Simulation summary

1. AlSrLi3O4 (space group P-1): PBEsol, at the ground state's structure estimated depth of the Ce³⁺ 5d level below the conduction band edge 1.66 eV
2. MoGeSi (space group Pnma): r²SCAN elastic shear modulus 172 GPa, modulus of elasticity 400 GPa
3. Zr8Ni3N8S8 (space group R-3m): r²SCAN net magnetization 0.16 Bohr magnetons per atom
4. Os2Te3Se (space group P21): r2SCANh calculated E_g^dir 0.70 eV, mass density 11.11 g cm⁻³, E_compound − E_competing phases 43 meV atom⁻¹
5. ThPd2La4Te8 (space group P2), (10-1) facet: the study of adsorption in HSE06+D4 (starting from r2SCAN+rVV10's structures) HSE06-D4 adsorption energy of CO -1.18 eV
6. ZnCuRbTe2 (space group I-4m2): HSE06 with spin-orbit coupling calculated band gap 1.60 eV
7. WBeN2 (space group P6_3mc): HSE06 calculated E_g^dir 2.02 eV
8. PbSe (space group Cmcm): HSE06+D3 heat of formation -0.58 eV per atom [lab value: PbSe (Fm-3m): formation enthalpy -98.5 kJ/mol (298.15 K)]
9. Zn3Ta2Zr3C (space group P6_3/mcm), (10-10) facet: GGA-PBEsol surface energy 2.05 J/m2
10. LaAc3O9 (space group P-1), (20-1) facet: r²SCAN (remark: about 0.3 eV less on a face of like energy) ionization energy (IE) calculated with a semilocal XC functional 5.19 eV, electron affinity at the semilocal level 1.60 eV
11. Ba2FeTaO6 (space group Fm-3m): HSE06 heat of formation -2.80 eV per atom
12. AgKSe (space group P6_3/mmc): r2SCAN+rVV10 V/N 26.4 Å^3/atom [lab value: AgKSe (P4/nmm): volume 25.84 Å³/atom (diffraction)]